With SCAN, we obtain for Co4GeSi3 [R3] (remark: doubtful: it includes the strain energy of another functional's geometry) a formation energy per atom of -0.42 eV atom⁻¹. With DFT-PBE, we obtain for SnZn2Se2Te [P-3m1] a formation energy per atom of -0.35 eV atom⁻¹. Calculations on AlTiCN [P4/mmm] with PET-OMat-S (machine-learned potential) yield a formation energy per atom of -0.87 eV atom⁻¹. Calculations on Pt3CoAl4 [R3] with PET-OMat-S (machine-learned potential) (remark: without LO-TO splitting) yield a top zone-centre optical mode of 360 cm-1. With DFT-PBEsol, we obtain for LiNbO3 (LN) [P21/c] (uniaxial [010] strain of +1.5%) a calculated energy band gap of 3.38 eV. In the lab, unstrained LiNbO3 (R3c) shows a band gap of 4.0 eV (approximate value). With MACE-MPA-0 (machine-learned potential), we obtain for B3Al3P5As [Pmm2] a Debye characteristic temperature from elastic data of 489.2 K. With SevenNet-l3i5 (machine-learned potential), we obtain for Mn2SSe [P-6m2] (uniaxial [1-100] strain of +1%) (remark: doubtful: it relaxed to a cell whose proportions differ from the given one's by over 8%) an E(ε) − E(0) of 0.547 meV per atom and a uniaxial stress (+ tensile, − compressive) of 0.973 GPa. With DFT-PBE, we obtain for CsRbI8 [Pc] (biaxially strained by -2% in the (001) plane) an E(ε) − E(0) of 1.159 meV per atom and an average in-plane stress (tensile positive) of -0.176 GPa. With DFT-HSE06, we obtain for a 2D sheet of SnGeO2 a calculated E_g^dir of 4.079 eV. Calculations on Hf2Ti3CN4 [R3m] (biaxially strained by -2% in the (0001) plane) with DFT-PBE yield a DOS within ~0.2 eV of E_F of 0.354 states/eV per atom, an E(ε) − E(0) of 13.75 meV per atom and an average in-plane stress (tensile positive) of -10.55 GPa. With DFT-r2SCAN, we obtain for TaWMo2Se8 [P-6m2] a DOS within ~0.4 eV of E_F of 0.184 states/eV per atom. Calculations on a sheet of ZrSSe with HSE06@PBE (remark: doubtful) yield an ionization potential (IP) of 6.35 eV. With DFT-r2SCAN, we obtain for Hf3PtSi4 [Pm] (with the lattice vectors of Ti3PtSi4) a DOS within ~0.2 eV of E_F of 0.370 states/eV per atom. With PBE+U, we obtain for EuNb3W3Sn5 [R-3m] an atomic volume of 20.8 Å3/atom. Calculations on CuGaS2 [P3m1] with WC (remark: doubtful) yield a DOS within ~0.2 eV of E_F of 0.084 states/eV per atom. Calculations on Sn2N2S [Immm] with SevenNet-l3i5 (machine-learned potential) yield a modulus of rigidity (Hill average) of 48.55 GPa, a VRH Young's modulus of 125.2 GPa, a Poisson's ratio from the Hill-averaged bulk and shear moduli of 0.290, a longitudinal acoustic velocity (polycrystalline average) of 5.391 km s⁻¹, a transverse elastic wave velocity in the polycrystal of 2.933 km s⁻¹ and a Debye characteristic temperature from elastic data of 375.1 K. Calculations on MnPdTe2 [P-3m1] (uniaxial [0001] strain of -0.5%) with SevenNet-0 (machine-learned potential) yield an atomic volume of 22.8 Å3/atom. Calculations on TiSiO4 (titanium orthosilicate) [P2] (biaxially strained by +1.5% in the (100) plane) with rigid-ion Morse (force field) yield an atomic volume of 16.0 Å3/atom. Calculations on Ge3SiO8 [P2] (uniaxial [100] strain of +3%) with DFT-PBE yield an atomic volume of 9.2 Å3/atom. Calculations on YInN2 [R-3m] with DFT-PBE yield a minimum optical phonon frequency ω_min at the Γ point (imaginary modes negative) of 101.8 cm-1. Calculations on ScAlN2 [R-3m] (uniaxial [11-20] strain of +1%) with DFT-r2SCAN yield a length of lattice vector a of 3.038 Å, a c of 14.73 Å, a D_calc of 4.202 g cm⁻³, an average nearest-neighbor distance of 2.101 Å, a d_min(N–first shell) of 2.070 Å and a longest N–X distance (X = first-shell neighbor) of 2.207 Å. With vdW-DF-cx, we obtain for Al3As2Sb [P3m1] a minimum optical phonon frequency ω_min at the Γ point (imaginary modes negative) of 53.29 cm-1. With MS2, we obtain for Co5CuSn6 [P-3m1] an atomic volume of 16.7 Å3/atom. Calculations on MgTiNi2Bi2 [R3m] (-1% biaxial strain in the (0001) plane) with DFT-PBEsol yield a strain perpendicular to the (0001) plane of 0.783 %. Calculations on In2SeS [P63mc] with GW (G0W0 from PBE) yield a calculated E_g^dir of 1.207 eV. With MACE-MPA-0 (machine-learned potential), we obtain for Zr2Ta3C5 [C2/m] (biaxially strained by +2.25% in the (001) plane, cell otherwise fixed) an E(ε) − E(0) of 29.22 meV per atom and an average in-plane stress (tensile positive) of 16.65 GPa. Calculations on alpha-ferrous sulphate (uniaxial [100] strain of -1.2%) with MACE-MPA-0 (machine-learned potential) yield an atomic volume of 12.3 Å3/atom. In experiments on unstrained FeSO4 (Pnma), the volume is 11.81 Å³/atom (293 K, diffraction). With DFT (LDA), we obtain for WMo2C3 [P-6m2] (at 9 GPa) a DOS within ~0.2 eV of E_F of 0.188 states/eV per atom. With DFT-PBE, we obtain for GaAlAs2 [C222] a longest As–X distance (X = first-shell neighbor) of 2.499 Å. Calculations on Mg3H4O5 [P-3m1] with PBE0@PBE yield a calculated E_g^dir of 6.785 eV. Calculations on ZrO2 (zirconium oxide) [P42/nmc] with HSE06@PBE yield a calculated energy band gap of 6.11 eV. When it is measured, the band gap is 5.8 eV (tetragonal). Calculations on CaAl2ZrO6 [I-42m] (at a pressure of 5 GPa) with PET-OMAD-S (machine-learned potential) yield an atomic volume of 9.5 Å3/atom.